| crystal | symmetry | case | theory | remark | result | observed |
|---|---|---|---|---|---|---|
| MgCd₄Se₅ | I4̄m2, tetragonal | (100)-oriented surface, 6.4 Å slab | MACE-MPA-0 (machine-learned potential) | - | specific surface energy 0.32 J/m² | - |
| GaAl2Sb3 | P3m1 | (11-20) surface, 8.8 Å film | PBE0@PBE | - | conduction band minimum below the vacuum level 3.49 eV | - |
| Ba₃NBi | Pm3̄m, cubic | - | PET-OMAD-S (machine-learned potential) | - | ΔHf -0.80 eV per atom | - |
| MgZn5O6 | P3m1 | Ag substituting for Zn (site 2 of 5), 1 in 15 | MACE-MPA-0 (machine-learned potential) | - | ΔE_sub 3.24 eV | - |
| GaAlNP | P3m1, trigonal | (112̄0)-oriented surface, 3.5 Å slab | PBEsol+D3 | doubtful: it includes the strain energy of another functional's geometry | specific surface energy 0.71 J/m² | - |
| In4Se3S | P3m1 | Pb substituting for In (site 4 of 4), under +1% of biaxial strain in the (0001) plane, 25% Pb | HSE06 | - | computed largest energy gap near the Fermi level 0.816 eV; computed electronic gap between occupied and empty levels 0.000 eV | - |
| anti-K2NiF4-type Sr₄Sb₂O | - | - | PBE+D4 | doubtful: it includes the strain energy of another functional's geometry | ΔHf -1.55 eV per atom | - |
| TaWC₂ | Pmm2, orthorhombic | neutral W-on-Ta antisite defect (W_Ta), relative to the pure elements, supercell of 32 atoms | rev-vdW-DF2 | doubtful: it includes the strain energy of another functional's geometry | formation enthalpy 0.02 eV | - |
| Ti | P6/mmm | (10-10) surface, 12.9 Å film | RPBE | - | DOS near EF (about ±0.2 eV) 1.406 states/eV per atom | - |
| Bi₂Te₂Se | R3̄m, rhombohedral | nanosheet, 2-layer stack | SevenNet-l3i5+D3(BJ) (machine-learned potential) | - | cleaving energy 0.41 J/m² | - |
| TaWS₄ | C2/m, monoclinic | - | PBE | doubtful: it includes the strain energy of another functional's geometry | ΔHf -1.00 eV per atom | - |
| Sb | C2/m, monoclinic | substitutional Ge dopant (Ge_Sb), 3.12% Ge-doped, under +0.75% (112̄0) epitaxial strain | PBEsol | - | unit cell dimension a 7.527 Å; cell parameter along the b axis 4.268 Å; lattice parameter c 4.474 Å; doped-site bond distance d_avg, averaged over the 6 nearest neighbours 3.009 Å; volumetric strain based on volume per atom -1.062 % | - |
| Zr₄SeS₇ | - | nanosheet | r2SCAN | - | conduction band minimum below the vacuum level 5.25 eV | - |
| YVRu₂ | P4/mmm, tetragonal | (110)-oriented surface, 8.7 Å slab | PBEsol | - | mean nearest-neighbor separation 2.543 Å; height difference between the highest and lowest nuclei in the film 7.500 Å; minimum distance between any two atoms 2.421 Å | - |
| Hf₃SSe₅ | Cm, monoclinic | nanosheet, 2-layer stack | r2SCAN+D3(BJ)-ATM | - | conduction band minimum below the vacuum level 5.07 eV | - |
| FeB-type HfSi | - | (100)-oriented surface, 3.4 Å slab | r2SCAN+rVV10 | - | DOS near EF (about ±0.2 eV) 0.811 states/eV per atom | - |
| CdZnO2 | P3m1 | (11-20) surface, 8.4 Å film | LDA | - | ionization energy 6.12 eV | - |
| 2H-Ge | - | (112̄0)-oriented surface, H-capped slab of thickness 8.1 Å | PBEsol | - | ionization energy 4.65 eV | - |
| AuSb2 | Pa-3 | Bi substituting for Sb, 1 in 16 | r2SCAN | - | DOS near EF (about ±0.4 eV) 0.395 states/eV per atom | - |
| Ti₂Cu | I4/mmm, tetragonal | (100)-oriented surface, 4.3 Å slab | PBEsol | - | specific surface energy 2.27 J/m² | - |
| Ru₃CoNi₄ | P2/m, monoclinic | substitutional Pt on the Ni site (Pt_Ni) (next to 4 Ni and 8 Ru), 1 out of 16 | r2SCAN | - | DOS near EF (about ±0.4 eV) 1.143 states/eV per atom; spin polarisation near the Fermi level -19.86 %; cell spin magnetic moment 21.37 Bohr magnetons; largest on-site spin moment 2.116 Bohr magnetons | - |
| Sn₂MoWO₁₀ | Pm, monoclinic | - | r2SCAN | - | orientationally averaged effective hole mass (harmonic average) 4.756 m_0 | - |
| CsRbO₂ | Imm2, orthorhombic | - | HSE06@PBE | - | computed band gap 3.48 eV | - |
| GaAlAsSb | P3m1, trigonal | (112̄0)-oriented surface, 6.2 Å slab | PBE | - | conduction band minimum below the vacuum level 4.62 eV | - |
| A-type Lu2O3 | P-3m1 | Sc substituting for Lu, under -1.5% of biaxial strain in the (0001) plane, 1 in 12 | PBEsol | - | unit cell dimension a 3.510 Å; lattice parameter c 5.795 Å; doped-site bond distance d_avg, averaged over the 7 nearest neighbours 2.277 Å; volumetric strain based on volume per atom -0.324 % | - |
| Fe3Sn | P63/mmc | - | PBE | - | total magnetic moment per atom 1.65 μ_B/atom | saturation moment per atom = 1.7 μB (single crystal, 2 K, SQUID magnetometry) |
| SnO₂ | - | (010) surface slab, ≈12 Å thick, O → Se substitution at the outermost O sites | PBEsol | - | DOS near EF (about ±0.2 eV) 0.083 states/eV per atom | - |
| Mg₂Zn₅O₇ | R3m, rhombohedral | substitutional Ag on the Zn site (Ag_Zn) (site 5 of 5), 1 out of 15 | WC | doubtful: it includes the strain energy of another functional's geometry | ΔE_sub 4.05 eV | - |
| Hf₂W₂C₃ | R3̄m, rhombohedral | neutral C-on-Hf antisite defect (C_Hf), supercell of 28 atoms | PBE | - | mean radial displacement of the defect's first coordination shell (positive outward) -0.028 Å; largest displacement magnitude among host-lattice atoms 0.224 Å | - |
| InSbSeTe₂ | R3m, rhombohedral | nanosheet, 1L | PBEsol+D3(BJ) | - | computed band gap 0.22 eV | - |
| La₂GaAl₂As | Imm2, orthorhombic | neutral La-on-Ga antisite defect (La_Ga), relative to the pure elements, supercell of 30 atoms | PW91 | doubtful: it includes the strain energy of another functional's geometry | formation enthalpy 3.57 eV | - |
| hP12-WB₂ | P6₃/mmc, hexagonal | neutral W monovacancy (V_W), B-rich case, periodic cell with 48 atoms | revTPSS | doubtful: it includes the strain energy of another functional's geometry | formation enthalpy 1.60 eV | - |